[r²SCAN] SiGe3O8 (P1, #1): highest phonon frequency at q = 0 for the cell used in the calculation = 1075 cm⁻¹, ΔE_mix vs. C2 GeO2 and C2 SiO2 = 6.678 meV per atom
[N12] Ir3Sn2Pb (R32): formation energy per atom = -0.05 eV per atom
[GGA-PBEsol] InGa2N3 (I-4m2, #119): computed lowest direct band-gap energy E_dir = 0.685 eV
[r²SCAN] Nb2CuSn (P4/mmm): calculated density = 8.915 g/cc, mean NN distance = 2.793 Å, lattice parameter a = 3.951 Å, unit-cell parameter c = 4.393 Å, average of the 12 shortest interatomic distances from the Nb site = 2.901 Å
[HSE] PbCaF4 (I4_1/amd, #141): computed lowest direct band-gap energy E_dir = 6.312 eV
[evGW0@r²SCAN] Ba2ZrSnO6 (Fm-3m, #225): computed lowest direct band-gap energy E_dir = 6.407 eV; vs expt.: BaZr0.5Sn0.5O3 (alloy, Pm-3m): band gap 4.2 eV (UV-vis diffuse reflectance at room temperature)
[r²SCAN+D3(BJ)-ATM] 4Hb-TaS2: density of states N(E) averaged over approximately EF ± 0.4 eV = 0.515 states/eV per atom
[vdW-DF2] Zn3CdO4 (Pmmm, #47): density of states N(E) averaged over approximately EF ± 0.2 eV = 0.082 states/eV per atom
[GGA-PBEsol] CaCuTeF (P4/nmm), +0.75% biaxial strain in the (001) plane (remark: without LO-TO splitting): highest phonon wavenumber at q = 0 (without LO–TO splitting) = 279 cm⁻¹
[r²SCAN] A-type Y2O3 (P-3m1, #164), ε_biax = +2.4% in the (0001) plane: static εr = 21.0; vs expt.: unstrained Y2O3 (cubic, Ia-3): static permittivity 15
[GGA-PBEsol] Ca2PN3 (Cmc2_1, #36) (remark: without LO-TO splitting): highest phonon wavenumber at q = 0 (without LO–TO splitting) = 983 cm⁻¹
[PET-OMat-S (machine-learned potential)] BaAu2Bi2 (P2_1/m, #11): formation energy per atom = -0.52 eV per atom